Calculated properties

[RPBE] Zr2AlN in P63/mmc, (10-10) surface: E_ad of H using RPBE = -0.76 eV
[r²SCAN] lithium silver titanium fluoride LiAgTiF6 in P-31c, (11-24) surface plane: surface energy = 0.32 J/m²
[r²SCAN] Zr3GeSi(120) surface in Cmmm: work function φ = 3.82 eV
[r²SCAN] V15Si8O52(AsO4) in R3: E_form = -2.52 eV/atom
[r²SCAN] zirconium selenide Zr5Se in C2/m, (001) surface plane: work function φ = 3.82 eV
[GGA-PBEsol] Heusler Ni2TiGa in Fm-3m: B_0 = 187 GPa
[r²SCAN] calcium gold nitride Ca3AuN in Pm-3m: computed electronic band gap = 0.00 eV
[r2SCAN+U+rVV10] magnesium cobalt oxide MgCoO2 in P21/m: modulus of rigidity (G) = 106 GPa, elastic modulus (E) = 267 GPa
[HSE] BaCuSeF in P4/nmm: valence band complexity factor N_v*K* from HSE06 = 2.4, hole mass m_h along the lowest-mass direction with the HSE06 hybrid functional = 0.61 m0, minimum vertical separation between the two highest valence bands near the VBM (HSE06) = 0.12 eV, assured valence-band Fermi surface complexity factor N_v*K* from HSE06 = 2.2, assured hole DOS mass m_dh calculated with the HSE06 hybrid functional = 1.48 m0
[r²SCAN] TiIr7N16 in P1: magnetic moment per atom = 0.00 Bohr magnetons per atom
[r²SCAN] magnesium hafnium nitride MgHf4N5 in C2/m: magnetic moment per atom = 0.00 Bohr magnetons per atom
[derived from a search for surface states (r2SCAN)] strontium lanthanum oxide Sr3La4O9 in Cc (remark: a learned potential puts a cut that couldn't be used 0.19 J/m² lower): semilocal E_g(surface)/E_g(bulk) = 54 %
[r2SCAN+rVV10] SbTe5 in P2/m, (102) surface (remark: perhaps lowered by a distortion): surface energy = 0.33 J/m²
[HSE] lanthanum beryllium indium sulfide La3BeInS7 in P63: computed electronic band gap = 2.58 eV
[HSE] NaNd3MnTi3O12 in P1: crystal density = 5.90 g/cm^3, E_compound − E_competing phases = 22 meV per atom
[r2SCAN+rVV10] tetragonal LaPt2Ge2(201) surface: surface energy = 1.44 J/m²
[r²SCAN] cuprite (Cu2O), (111) surface plane: E_vac − E_CBM (semilocal DFT) = 4.16 eV, IE (semilocal DFT) = 4.90 eV; vs experiment: ionisation energy = 5.78 eV ((111) face, 90 K, 6 eV laser photoemission); Cu2O (cuprite, Pn-3m): electron affinity = 3.1 eV (300 K, approximate value)
[r²SCAN] BaPd3Ga2 in P6/mmm, (10-10) surface: surface energy = 1.09 J/m²
[r2SCAN+rVV10] Zr8C2O in C2/m: crystal density = 6.45 g/cm^3, E_compound − E_competing phases = 64 meV per atom, atomization energy per atom = 6.92 eV/atom, total DOS at the Fermi energy = 0.48 per eV per atom
[r²SCAN] indium niobium telluride InNb6Te8 in P-6: crystal density = 7.56 g/cm^3, E_compound − E_competing phases = 23 meV per atom, atomization energy per atom = 4.45 eV/atom, total DOS at the Fermi energy = 0.34 per eV per atom
[RPBE] zirconium titanium germanide ZrTi2Ge in P42/n, (110) surface plane, slab: large: E_ad of H using RPBE = -0.80 eV, E_ad of N using RPBE = -1.75 eV, hydrogen adsorption energy minus nitrogen adsorption energy calculated with the RPBE functional = 0.945 eV
[HSE] ZnAlAsSe in Pmn21: computed smallest direct gap = 2.55 eV, computed SOC-corrected band gap = 2.47 eV
[PBE0] tetragonal BaO2: computed smallest direct gap = 4.48 eV, crystal density = 5.67 g/cm^3, E_compound − E_competing phases = -207 meV per atom; vs experiment: density = 5.43 g/cm³ (tetragonal)
[r²SCAN] Sr3Ga2Si2 in Immm, (001) surface: work function φ = 1.81 eV